DFT results

Q: What does PET-OMAD-S (machine-learned potential) give for CdSc2Se4 (I-4)?
A: The V/N is 28.8 A^3/atom.

As measured, CaF2 (Fm-3m) has a volume of 13.59 Å³/atom (diffraction).
Q: What does GGA-PBEsol give for fluorite CaF2?
A: The V/N is 13.3 A^3/atom.

Measurements on CaCuSb (P63/mmc) find a volume of 23.29 Å³/atom (diffraction).
Task: estimate the DFT-LDA result for CaCuSb (P63/mmc).
Answer: V/N 21.8 A^3/atom

Q: What does DFT-LDA give for GaAlN2 (P4/mmm) (at 5 GPa)?
A: The V/N is 8.5 A^3/atom.

Task: estimate the GGA-PBE result for CaNiCl3 (Pm-3m).
Answer: V/N 20.8 A^3/atom

Q: What does GGA-PBE give for MgZnSSe (Pmm2) (under biaxial strain of +2.4% in the (010) plane)?
A: The V/N is 24.0 A^3/atom.

In experiments on ZrNi2Ga (Fm-3m), the volume is 14.21 Å³/atom (diffraction).
Task: estimate the r2SCAN meta-GGA result for full-Heusler ZrNi2Ga.
Answer: V/N 13.9 A^3/atom

Q: What does GGA-PBEsol give for C3Si5 (P-4m2)?
A: The V/N is 12.1 A^3/atom.

Task: estimate the RPBE result for Nb2VN3 (P-6m2).
Answer: V/N 10.4 A^3/atom

Task: estimate the GGA-PBEsol result for Al2PSb (P3m1) (at 0.5 GPa).
Answer: V/N 24.4 A^3/atom

In the lab, GaAs (F-43m) at ambient pressure shows a volume of 22.59 Å³/atom (diffraction).
Task: estimate the bond-order (force field) result for zinc-blende GaAs (F-43m) (at 1 GPa).
Answer: V/N 22.4 A^3/atom

In experiments on unstrained GaP (F-43m), the volume is 20.24 Å³/atom (diffraction).
Q: What does PET-OMAD-S+D3(BJ) (machine-learned potential) give for GaP (under biaxial strain of +1% in the (001) plane)?
A: The V/N is 19.7 A^3/atom.

In the lab, Si (Fd-3m) at ambient pressure shows a volume of 20.02 Å³/atom (298 K, diffraction).
Task: estimate the GGA-PBEsol result for Si (pressurized to 6 GPa).
Answer: V/N 18.9 A^3/atom

Q: What does EAM (force field) give for PtAg (I41/amd)?
A: The V/N is 15.2 A^3/atom.

In experiments on unstrained Li3Sb (Fm-3m), the volume is 17.75 Å³/atom (diffraction).
Task: estimate the MS2 result for Li3Sb (Fm-3m) (under biaxial strain of +1.6% in the (001) plane).
Answer: V/N 17.5 A^3/atom

Experiment gives unstrained LiAlO2 (P41212) a volume of 10.43 Å³/atom (345 K, diffraction).
Q: What does GGA-PBEsol give for α-LiAlO2 (R-3m) (under biaxial strain of +1.6% in the (11-20) plane)?
A: The V/N is 8.3 A^3/atom.